Computed values

Calculations on the (001) beta-Bi$_{2}$O$_{3}$ surface (slab thickness = 11.1 Å) with optB88-vdW yield an electron affinity of 5.0 eV. With GGA-PBE, we obtain for $\mathrm{Se_{Te}}$ in 1T-PtTe$_{2}$ (1-in-18 replacement) a density of states within about 0.4 eV of the Fermi level of 0.372 states/eV per atom. With GGA-PBEsol, we obtain for Tl (Im$\bar{3}$m, cubic) a volume of 29 Å³/atom. As measured, it has a volume of 29.25 Å³/atom (diffraction). Calculations on HfVH$_{4}$ (R$\bar{3}$m, rhombohedral) with WC yield a density of states within about 0.4 eV of the Fermi level of 0.502 states/eV per atom, a spin polarisation near the Fermi level of 5.44 % and a largest spin moment on one atom of 0.428 μB. Calculations on $\mathrm{Co_{Fe}}$ in rhombohedral BiFeO$_{3}$ (1-in-6 replacement) with r²SCAN yield a substitution energy of 1.6 eV. With PBE+D3(BJ), we obtain for ordered Hf$_{0.75}$Zr$_{0.25}$S$_{1.25}$Se$_{0.75}$ (Pm, monoclinic) a hole mass (harmonic mean over directions) of 0.368 m_e. Calculations on the (111) surface of L12 LaSn3 (Pm-3m) (8.3 Å film) with GGA-PBEsol (remark: doubtful) yield a density of states within about 0.2 eV of the Fermi level of 0.661 states/eV per atom. With GGA-PBEsol, we obtain for Hf$_{2}$Zr$_{4}$Ni$_{3}$Pt$_{3}$Ge$_{6}$ (P$\bar{4}$m2, tetragonal) a volume of 18 Å³/atom.